{"formula": "Ag₂AlBS₄", "sg": "I-4, tetragonal", "case": "+1.5% biaxial strain in the (001) plane", "xc": "r2SCAN", "lattice constant a [Å]": 5.674, "lattice constant c [Å]": 9.338, "density [g/cm³]": 4.218, "mean distance to the nearest neighbour [Å]": 2.146, "shortest distance from Al to its first shell of neighbours [Å]": 2.268, "longest distance from Al to its first shell of neighbours [Å]": 2.268}
{"formula": "Co3Al2Ge2", "sg": "Immm", "case": "+0.5% biaxial strain in the (100) plane", "xc": "PBEsol", "lowest optical phonon at the zone centre (negative if imaginary) [cm⁻¹]": 107.0}
{"formula": "Ti₃Ru", "sg": "Cmcm, orthorhombic", "xc": "PBEsol", "volume [Å³/atom]": 15.2}
{"formula": "Nb₂S", "sg": "P4/nmm, tetragonal", "case": "+3% uniaxial strain along [110]", "xc": "r²SCAN+D3(BJ)", "mean transverse strain [%]": -0.790}
{"formula": "CsInI₂", "sg": "C2/c, monoclinic", "xc": "PBEsol", "lowest optical phonon at the zone centre (negative if imaginary) [cm⁻¹]": 17.73, "mean electronic relative permittivity": 4.269, "long-wavelength refractive index (mean over directions)": 2.066}
{"formula": "α-GeTe", "sg": "R3m", "case": "-0.5% uniaxial strain along [1-100]", "xc": "r2SCAN", "theoretical smallest direct gap [eV]": 0.863}
{"formula": "TiRh₅", "sg": "Cmmm, orthorhombic", "case": "at 5 GPa", "xc": "r2SCAN", "remark": "without LO-TO splitting", "highest zone-center phonon [cm-1]": 268}
{"formula": "Cd₂STe", "sg": "P-4m2, tetragonal", "case": "+1.2% uniaxial strain along [100]", "xc": "PBEsol", "energy relative to the unstrained cell [meV/atom]": 0.552, "uniaxial stress, positive in tension [GPa]": 0.538}
{"formula": "Ti₃InB", "sg": "Pm-3m, cubic", "xc": "LAK", "formation energy [eV/atom]": -0.42}
{"formula": "Hf₃TiGa₄Sb₄", "sg": "I4mm, tetragonal", "xc": "PBEsol", "longitudinal speed of sound in a polycrystal [km/s]": 4.164, "transverse speed of sound in a polycrystal [km/s]": 2.220, "elastic Debye temperature [K]": 271.2}
{"formula": "Rb₃AlGa₂Bi₃H₃", "sg": "R3, rhombohedral", "xc": "LDA", "remark": "doubtful: it includes the strain energy of another functional's geometry", "energy of mixing from RbGaBiH and RbAlBiH in the P3m1 structure [meV/atom]": 2.255}
{"formula": "Sc₂PdAg", "sg": "Immm, orthorhombic", "xc": "PBEsol", "density of states within about 0.4 eV of the Fermi level [states/eV per atom]": 0.833}
{"formula": "CsLi2AsBr6", "sg": "R-3", "xc": "r2SCAN", "formation energy [eV/atom]": -1.41}
{"formula": "K₂Te", "sg": "Fm-3m, cubic", "lab value": "volume = 45.15 Å³/atom (diffraction)", "xc": "SCAN", "volume [Å³/atom]": 44.6}
{"formula": "Mg₂PdAg", "sg": "P4/mmm, tetragonal", "xc": "PBEsol", "bulk modulus [GPa]": 86}
{"formula": "rutile SnO₂", "case": "+2.4% shear strain between [001] and [110]", "xc": "PBEsol", "lowest optical phonon at the zone centre (negative if imaginary) [cm⁻¹]": 103.9}
{"formula": "K₂BaSrSb₂", "sg": "P-4m2, tetragonal", "xc": "SevenNet-l3i5 (machine-learned potential)", "formation energy [eV/atom]": -0.72}
{"formula": "geikielite (MgTiO3)", "sg": "R-3", "lab value": "thermal conductivity = 6.7 W/(m K) (ceramic, 298 K, 1.7% porosity)", "xc": "PBEsol", "lowest optical phonon at the zone centre (negative if imaginary) [cm⁻¹]": 223.5, "mean lattice thermal conductivity at 300 K [W/(m K)]": 11.22, "lattice thermal conductivity across the c axis at 300 K [W/(m K)]": 11.59, "lattice thermal conductivity along the c axis at 300 K [W/(m K)]": 10.49, "mean lattice thermal conductivity at 300 K with a single isotope of each element [W/(m K)]": 11.33}
{"formula": "Rb2HfCl4Br2", "sg": "I4/m", "xc": "PET-OMat-S+D3(BJ) (machine-learned potential)", "formation energy [eV/atom]": -2.18}
{"formula": "SrLaCo", "sg": "Cmcm, orthorhombic", "xc": "PBEsol+SOC", "remark": "doubtful: the average over energy may be far from the value at the Fermi level itself, and can even change the other way", "density of states within about 0.2 eV of the Fermi level [states/eV per atom]": 0.974}
{"formula": "BaSrTaNbO7", "sg": "P1", "xc": "PBEsol", "remark": "doubtful: it relaxed to a cell whose proportions differ from the given one's by over 8%", "electron effective mass [m_e]": 2.06}
{"formula": "AgGeSb", "sg": "P63mc", "case": "on the lattice of NaGeSb", "xc": "HISS", "theoretical band gap [eV]": 0.00}
{"formula": "Nb4Si3GeS4", "sg": "I-42m", "xc": "SCAN", "remark": "doubtful: it includes the strain energy of another functional's geometry", "formation energy [eV/atom]": -0.71}
{"formula": "NbWTe₄", "sg": "Cm, monoclinic", "xc": "LDA", "volume [Å³/atom]": 24.9}
{"formula": "Ti3AuRh2", "sg": "P4/mmm", "xc": "PET-OMat-S (machine-learned potential)", "elastic constant C44 [GPa]": 63.34, "Poisson's ratio (Hill average)": 0.355, "longitudinal speed of sound in a polycrystal [km/s]": 4.849, "transverse speed of sound in a polycrystal [km/s]": 2.298, "elastic Debye temperature [K]": 307.5}
{"formula": "gahnite (ZnAl₂O₄)", "case": "-2% biaxial strain in the (110) plane", "xc": "optB88-vdW", "energy relative to the unstrained cell [meV/atom]": 9.491, "mean in-plane stress, positive in tension [GPa]": -7.920}
{"formula": "Mg₂Si", "sg": "Fm-3m, cubic", "lab value": "highest zone-centre phonon = 267 cm⁻¹ (at 300 K)", "xc": "HSE06", "remark": "without LO-TO splitting", "highest zone-center phonon [cm-1]": 282}
{"formula": "Ti₃TaO", "sg": "Pm-3m, cubic", "xc": "vdW-DF-cx", "theoretical band gap [eV]": 0.00}
{"formula": "LaRu", "sg": "P6₃/mmc, hexagonal", "xc": "r2SCAN", "resistivity from phonons at 300 K (in the basal plane) [μΩ cm]": 55.59, "resistivity from phonons at 300 K (along c) [μΩ cm]": 5.445, "electron-phonon coupling constant λ": 0.500, "electrons' mean free path at 300 K [nm]": 9.775}
{"formula": "ZnSbS", "sg": "Pmn2₁, orthorhombic", "case": "on the lattice of CoSbS", "xc": "GAM", "density of states within about 0.2 eV of the Fermi level [states/eV per atom]": 0.347}
{"formula": "Ag₂BrCl", "sg": "Cmmm, orthorhombic", "case": "on the lattice of Na2BrCl", "xc": "PBEsol", "mean distance to the nearest neighbour [Å]": 2.727, "mean distance from the Ag site to its 4 nearest neighbours [Å]": 2.753}
{"formula": "CaRh₂Zn₂B", "sg": "P4/mmm, tetragonal", "xc": "vdW-DF-cx", "volume [Å³/atom]": 15.7}